DFT results

| Crystal | Symmetry | System | Method | Average volume per atom [Å³/atom] | lab value |
|---|---|---|---|---|---|
| C5FeO5 | C2/c | +1.2% biaxial strain in the (100) plane | rVV10 | 15.4 | unstrained C5FeO5 (C2/c): volume 16.01 Å³/atom (diffraction) |
| In5GaAs2Sb4 | Pm | +0.5% uniaxial strain along [010] | DFT-r2SCAN | 25.8 | - |
| Pd$_{2}$Pt$_{6}$Ga | #44 | - | DFT-r2SCAN | 15.0 | - |
| RbPtF$_{6}$ | #166 | - | optPBE-vdW | 16.5 | - |
| ferberite (iron tungstate) | - | (001) plane strained biaxially by +0.75% | DFT-r2SCAN | 11.1 | unstrained FeWO4 (P2/c): volume 11.13 Å³/atom (diffraction) |
| Zn2CuGaSe4 | Fmm2 | - | DFT (LDA) | 21.9 | - |
| Zr$_{4}$S$_{5}$Se$_{2}$Te | #156 | - | rev-vdW-DF2 | 23.9 | - |
| Pt2Si | I4/mmm | -1% uniaxial strain along [110] | DFT-PBEsol | 15.2 | unstrained Pt2Si (I4/mmm): volume 15.49 Å³/atom (diffraction) |
| ScNiAl2 | Cmcm | +3.6% uniaxial strain along [100] | DFT (LDA) | 15.3 | - |
| barium magnesium fluoride | #63 | - | vdW-DF2 | 15.2 | BaMgF4 (Cmc21): volume 14.53 Å³/atom (250 K, diffraction) |
| magnesium telluride | #166 | - | r2SCAN+D3(BJ) | 32.8 | MgTe (P63mc): volume 32.42 Å³/atom (diffraction) |
| LaGeBi$_{2}$ | #123 | - | r2SCAN+rVV10 | 28.0 | - |
| Sc$_{4}$PtNi$_{2}$Al | #166 | (0001) plane strained biaxially by -1.5% | DFT-r2SCAN | 16.9 | - |
| SrBiCuS$_{2}$Se | #63 | - | DFT-PBEsol | 23.3 | - |
| InPbSb | P63mc | - | MACE-MPA-0 (machine-learned potential) | 32.8 | - |
| Nb$_{4}$TiC$_{3}$ | #194 | - | DFT-PBEsol | 13.0 | - |